formula, symmetry, system, theory, remark, electron affinity [eV], experiment
zinc-blende CdSe, -, "(110) face, thickness t = 13.2 Å", PBE, -, 4.60, CdSe (P63mc): electron affinity = 4.87 eV (photoemission ionisation energy minus band gap)
wurtzite GaN, P63mc, "(10-10) surface, 11.2 Å film", r2SCAN+rVV10, -, 4.17, "electron affinity = 4.06 eV ((10-10) face, scanning tunnelling spectroscopy in vacuum)"
PtP₂SnSe₆, "C2, No. 5", "atomically thin sheet, 2 monolayers", LDA, -, 4.84, -
wurtzite AlAs, P63mc, "(10-10) surface, 10.5 Å film", rSCAN, -, 3.75, AlAs (F-43m): electron affinity = 3.5 eV (approximate value)
CdIn2Se4, I-42m, "(101) surface, 5.3 Å film", revTPSS, -, 4.42, -
HfO2, Pca21, "(100) surface, 10.4 Å film", PBEsol, -, 3.17, HfO2 (phase not stated): electron affinity = 2.5 eV
SnGeSSe, "Pm, No. 6", "atomically thin sheet, 4 monolayers", HSE06, doubtful, 4.08, -
HfTiO4, P-421m, "(100) surface, 4.8 Å film", PBE, -, 4.22, -
BiLiSeTe, "Pmn2₁, No. 31", "(100) face, thickness t = 6.7 Å", HSE06@PBE, -, 4.11, -
InAgS₂, "Pna2₁, No. 33", "(110) face, thickness t = 10.6 Å", PW91, -, 5.05, -
Zr₂HfS₆, "P-3m1, No. 164", "(11-20) face, thickness t = 9.4 Å", HSE06, -, 4.58, -
GaScMgO₄, "R3m, No. 160", "(11-20) face, thickness t = 6.6 Å", LDA, -, 3.00, -
AlBN2, -, sheet, PBE+D4, -, 1.96, -
Na₂HCl, -, "(11-20) slab, thickness ≈ 7 Å, indexed as {110} in the underlying cubic cell", SCAN, -, 1.14, -
GeSiO4, C2221, "(110) surface, 10.0 Å film", PW91, -, 4.06, -
Ge₂SbInS₅, "P3m1, No. 156", "atomically thin sheet, 1L", LDA, doubtful, 4.97, -